DFT results

When alpha-Ti is calculated with DFT-PBE, the average volume per atom is 17 Å3/atom. When it is measured, the volume is 17.64 Å³/atom (diffraction).
We ran DFT-PBEsol on anatase-type ZrO$_{2}$ (I4$_{1}$/amd, no. 141) (+1.5% (001) biaxial strain) and found that its average volume per atom is 14 Å3/atom. As measured, unstrained ZrO2 (P21/c) has a volume of 11.73 Å³/atom (298 K, diffraction).
We ran RPBE on NbRu2Al (Fm-3m) and found that its average volume per atom is 15 Å3/atom. Measurements on it find a volume of 14.43 Å³/atom (diffraction).
We ran CHGNet 0.3.0 (machine-learned potential) on RbNbF$_{3}$ (rubidium niobium fluoride) (Pm$\bar{3}$m, no. 221) (uniaxially strained by -1.2% along [110]) and found that its average volume per atom is 17 Å3/atom.
When PtNi$_{3}$SiGe$_{3}$ (Pm, no. 6) (-0.8% (001) biaxial strain) is calculated with PET-OMat-S (machine-learned potential), the average volume per atom is 14 Å3/atom.
We ran DFT-r2SCAN on Ba$_{2}$TiPbO$_{6}$ (barium titanium lead oxide) (Amm2, no. 38) and found that its average volume per atom is 15 Å3/atom.
We ran r²SCAN+D3(BJ) on PHF$_{2}$ (P2$_{1}$2$_{1}$2$_{1}$, no. 19) (-2% (001) biaxial strain) and found that its average volume per atom is 12 Å3/atom.
We ran DFT-PBEsol on TaNbN (tantalum niobium nitride) (P4/nmm, no. 129) (uniaxially strained by -0.8% along [110]) and found that its average volume per atom is 13 Å3/atom.
When TiPdSi (titanium palladium silicide) (F$\bar{4}$3m, no. 216) is calculated with DFT-PBEsol, the average volume per atom is 16 Å3/atom.
When Hf$_{3}$S$_{4}$Se$_{2}$ (P3m1, no. 156) is calculated with rev-vdW-DF2, the average volume per atom is 23 Å3/atom.
We ran DFT-PBE on HfNbO4 (P-4m2) (-2% (001) biaxial strain) and found that its average volume per atom is 11 Å3/atom.
We ran PET-OMat-S (machine-learned potential) on ordered ZnS$_{0.2}$Te$_{0.8}$ (R3m, no. 160) (-1.2% (0001) biaxial strain) and found that its average volume per atom is 27 Å3/atom.